{"compound": "GaAs", "method": "GGA-PBE", "a-axis lattice constant [angstrom]": 5.768, "ρ [g/cm^3]": 5.006, "average nearest-neighbor distance [angstrom]": 2.498, "separation of the closest pair of atoms [angstrom]": 2.498, "expt.": "a = 5.653 Å (cubic zinc blende, XRD peak at bulk reference position), density = 5318 kg/m³ (sphalerite)"}
{"compound": "ordered Cd0.25Hg0.75Te", "space_group": "P-43m", "method": "GGA-PBEsol", "formation energy referenced to the F-43m phases of HgTe and CdTe [meV per atom]": 3.278}